First-principles data

monoclinic SnBr4 (P2_1/c), under 4 GPa pressure by HSE06@PBE -> calculated minimum direct band gap 3.253 eV
monoclinic SnHfSi2O8 (P2) by LAK -> calculated minimum direct band gap 4.561 eV
tetragonal TaScO4 (P-4m2), same cell size and shape as YTaO4 by LDA -> calculated minimum direct band gap 2.754 eV
GaIn2Se3, 2D sheet by HSE06@PBE -> calculated minimum direct band gap 2.543 eV
tetragonal Ti2LaLiO6 (I-42m), under 9 GPa pressure by PBEsol0 -> calculated minimum direct band gap 4.444 eV
orthorhombic PdLi2O2 (Immm) by r2SCAN+D3(BJ) -> calculated minimum direct band gap 2.080 eV
tetragonal LuLaMgO4 (I4mm) by LDA -> calculated minimum direct band gap 2.942 eV
hexagonal SiC (P-6m2), [1-100] axis strained uniaxially by +2% by HSE -> calculated minimum direct band gap 2.642 eV; vs experiment: unstrained SiC (3C, F-43m): smallest direct gap = 6.0 eV (298 K)
monoclinic Mo2W2Se7Te (Pm) by HSE -> calculated minimum direct band gap 1.367 eV
Zr4SSe7, 2D sheet, biaxially strained in plane by +1.5% by WC -> calculated minimum direct band gap 0.684 eV
SiO2 (P6222), +0.5% uniaxial strain along [1-100] by HSE06@PBE -> calculated minimum direct band gap 7.732 eV; vs experiment: unstrained SiO2 (P42/mnm): optical gap = 8.75 eV (single crystal, 290 K, optical absorption threshold)
monoclinic Al3B5N8 (Pm) by HSE -> calculated minimum direct band gap 3.246 eV
tetragonal TiHfO4 (P-42_1m), [100] axis strained uniaxially by -0.5% by B3LYP -> calculated minimum direct band gap 4.199 eV
zinc-blende SiGe by PBE0@PBE -> calculated minimum direct band gap 3.187 eV
trigonal Mo2W2S7Se (P3m1), under biaxial strain of +2% in the (0001) plane by GFN1-xTB (tight binding) (remark: doubtful: it relaxed to a cell whose proportions differ from the given one's by over 8%) -> calculated minimum direct band gap 0.486 eV
MgO by GGA-PBE -> calculated minimum direct band gap 4.753 eV; vs experiment: band gap = 7.67 eV (rocksalt, direct)
InGa2Al3N6 (P3m1), -1.6% biaxial strain in the (11-20) plane by PBEsol+D3 -> calculated minimum direct band gap 1.194 eV
rock-salt MgSe by GW (G0W0@PBE) -> calculated minimum direct band gap 3.633 eV; vs experiment: MgSe (zinc blende, F-43m): band gap = 4.05 eV (300 K)
GeSe, 2D sheet, uniaxial strain of +6% parallel to the shortest primitive vector, no Poisson relaxation by GGA-PBEsol -> calculated minimum direct band gap 1.115 eV
rhombohedral InNaCl4 (R-3m) by HSE06@PBE -> calculated minimum direct band gap 3.641 eV
Ga3AlO6 (Cm), +1.5% uniaxial strain along [001] by GGA-PBEsol -> calculated minimum direct band gap 2.813 eV; vs experiment: Al0.5Ga1.5O3 (alloy, monoclinic beta, C2/m): band gap = 5.15 eV (film, XPS energy loss onset)
trigonal Zn4S3Se (P3m1), under biaxial strain of +1.5% in the (0001) plane by HSE06@PBE -> calculated minimum direct band gap 2.719 eV
cubic TiBaO3 (Pm-3m), [110] axis strained uniaxially by +1% by vdW-DF-C09 -> calculated minimum direct band gap 1.852 eV; vs experiment: unstrained TiBaO3 (Pm-3m): band gap = 3.41 eV (thermal gap from high-temperature equilibrium conductivity (above 600 C), conductivity minimum vs PO2)
HgTe (P3221), +2% biaxial strain in the (0001) plane by GW (G0W0@PBEsol) -> calculated minimum direct band gap 1.347 eV; vs experiment: unstrained HgTe (zincblende, F-43m): band gap = 0.0 eV (298 K, zero-gap, direct)